First-principles data

| Crystal | Symmetry | System | Method | Remark | Result | lab value |
|---|---|---|---|---|---|---|
| C1 N1 Nb1 W1 | Pmma, orthorhombic | - | PBE | - | electronic density of states near the Fermi level (within about 0.2 eV) 0.234 states/eV per atom | - |
| Br1 Ge2 P1 | - | 2D form, biaxially strained in plane by +2% | PBEsol | - | total energy per atom referenced to zero strain 4.506 meV/atom; mean in-plane stress (σ_xx + σ_yy)/2 (negative in compression) 1.678 N/m | - |
| Fe1 S1 | - | 2D form, in-plane uniaxial ε = +1.5%, ⊥ shortest lattice translation, other dimensions kept constant | PBEsol | - | average nearest-neighbor distance 2.156 Å; thickness d from the bottommost to the topmost atom 2.414 Å; shortest S–neighbor distance in the first coordination shell 2.156 Å; longest center-to-vertex distance in the S coordination polyhedron 2.163 Å | - |
| C1 Hf1 N2 Ti2 | P3m1, trigonal | +3% strain along [0001], no Poisson relaxation | PBE | - | average nearest-neighbor distance 2.194 Å; shortest Ti–neighbor distance in the first coordination shell 2.164 Å; longest center-to-vertex distance in the Ti coordination polyhedron 2.248 Å | - |
| Ag1 Sb1 Se1 Te1 | R3m, rhombohedral | - | PBEsol | - | Fermi-surface average of v_F 5.885 10⁵ m/s | - |
| ordered Hf0.5Ti0.5O2 | C2/m, monoclinic | - | PBEsol | - | lattice parameter a 10.75 Å; lattice parameter b 3.878 Å; unit-cell edge length c 7.740 Å; theoretical density 6.408 g cm⁻³; average nearest-neighbor distance 1.960 Å; conventional unit-cell parameter β 111.2 degrees | Hf0.5Ti0.5O2 (Pbcn): density 7.21 g/cm³ |
| ZrCuSiAs-type LaMnAsO | - | under 4 GPa | r2SCAN | - | hole effective mass (harmonic mean over directions) 0.467 m0; largest on-site spin moment 3.815 μ_B | LaMnAsO (ZrCuSiAs type, P4/nmm) at ambient pressure: ordered moment 3.34 μB (for Mn, neutron scattering) |
| MoSSe | P-3m1 | - | PBE+D3(BJ) | - | calculated electronic band gap 0.55 eV | MoSSe (P3m1): band gap 1.96 eV (film, 1 layer, 13 K, scanning tunnelling spectroscopy) |
| N1 O1 Ta1 | C2/m, monoclinic | uniaxially strained by -1.5% along [010] | PBEsol | - | hole effective mass (harmonic mean over directions) 1.037 m0; total energy per atom referenced to zero strain 2.971 meV/atom; applied uniaxial stress (σ > 0 for tension) -4.502 GPa | - |
| ordered Si0.25Ge0.75 | P-6m2, hexagonal | uniaxially strained by -1% along [1-100] | AM05 | - | average volume per atom 22.2 A^3/atom | - |
| La1 Lu1 O7 Si2 | C2, monoclinic | [100], [010] shear strain component = +2.25% | r2SCAN | - | CBM effective mass 0.56 m0 | - |
| Mn3 Ni1 O8 Sr1 | R-3m, rhombohedral | - | r2SCAN | - | largest on-site spin moment 2.960 μ_B | - |
| Ge1 In1 Sb3 Te7 | P3m1, trigonal | - | LDA | - | average volume per atom 29.9 A^3/atom | - |
| O4 Ru1 W1 | Cmmm, orthorhombic | -2% biaxial strain parallel to (010) | PBEsol | - | longest center-to-vertex distance in the Ru coordination polyhedron 1.989 Å; relative change in the (010) interplanar spacing 0.789 % | - |
| tetragonal PbTiO3 | P4mm, tetragonal | uniaxially strained by -0.8% along [001] | GW (G0W0@PBE) | doubtful: the step to a band edge, which was taken from another method's bands, may not hold here | calculated electronic band gap 3.78 eV | - |
| As1 C1 Na1 Ti2 | P4mm, tetragonal | constrained to the NaTi2CP lattice | PBEsol | without LO-TO splitting | highest Γ-point phonon frequency 608 1/cm | - |
| Cd1 Cu3 O4 | P3m1, trigonal | - | MACE-MPA-0 (machine-learned potential) | - | K_0 108 GPa | - |
| Mo2 S8 V1 W1 | Pmm2, orthorhombic | - | GFN1-xTB (tight binding) | doubtful: it relaxed to a cell whose proportions differ from the given one's by over 8% | average volume per atom 16.9 A^3/atom | - |
| Co2 Ge4 Pd1 Pt1 | Pm, monoclinic | - | PBE | - | E_form -0.31 eV atom⁻¹ | - |
| Ge1 S1 Se1 Sn1 | P2_1/m, monoclinic | -1% biaxial strain parallel to (001) | r2SCAN | - | calculated lowest direct band-gap energy E_dir 1.096 eV | - |
| SnC7 | P-43m | - | r2SCAN | - | VRH Poisson's ratio 0.206; Vickers hardness predicted by an empirical model 30.57 GPa; longitudinal sound velocity v_l (polycrystalline) 10.25 km/s; transverse sound velocity v_t of the polycrystalline aggregate 6.236 km/s; elastic Debye temperature θ_D 1022 K | - |
| ZrSSe | P3m1 | - | PBE+D3(BJ) | - | K_0 38 GPa | - |
| C5 Nb2 Si3 | R3m, rhombohedral | - | PBEsol | - | lattice parameter a 3.173 Å; unit-cell edge length c 40.64 Å; theoretical density 4.641 g cm⁻³; average nearest-neighbor distance 1.938 Å | - |
| In6 S1 Se5 | - | 2D form, biaxially strained in plane by -1% | PBE | doubtful | hole effective mass (harmonic mean over directions) 4.334 m0 | - |
| NiAl2O4 | Fd-3m | -0.75% uniaxial strain along [110] | PET-OMat-S (machine-learned potential) | - | total energy per atom referenced to zero strain 0.399 meV/atom; applied uniaxial stress (σ > 0 for tension) -1.694 GPa | - |
| Al2 Nb1 O8 Ta1 | Pnc2, orthorhombic | -0.75% biaxial strain parallel to (100) | HSE06@PBE | - | calculated electronic band gap 4.95 eV | - |
| Hf1 La4 O14 Ti3 | R-3m, rhombohedral | - | PBE | - | hole effective mass (harmonic mean over directions) 0.681 m0 | - |
| S1 Se5 Sn3 | - | 2D form, biaxially strained in plane by -1% | HSE06 | doubtful: the step to a band edge, which was taken from another method's bands, may not hold here | calculated lowest direct band-gap energy E_dir 1.924 eV | - |
| MgHg5Se3Te3 | P3m1 | on the lattice of MgCd5Se3Te3 | PET-OMat-S (machine-learned potential) | - | Hill-averaged shear modulus G_H 12.43 GPa; VRH-averaged elastic modulus E 33.83 GPa; C11 59.68 GPa; C12 35.23 GPa; C13 27.78 GPa; C33 63.83 GPa | - |
| Al1 In3 P1 Sb3 | R3m, rhombohedral | constrained to the AlIn3AsSb3 lattice | PBEsol | - | average nearest-neighbor distance 2.612 Å; ⟨d_NN⟩ (P site, 4-fold coordination) 2.588 Å | - |
| Al1 Na2 O4 V1 | C2/m, monoclinic | collinear AFM, moments changing sign from one (110) plane to the next | HSE03 | - | largest on-site spin moment 1.544 μ_B | - |
| ordered Sn1.5Ge0.5C | P6_3mc, hexagonal | -2.25% biaxial strain parallel to (0001), zero out-of-plane strain | optB88-vdW | - | electronic density of states near the Fermi level (within about 0.4 eV) 0.226 states/eV per atom | - |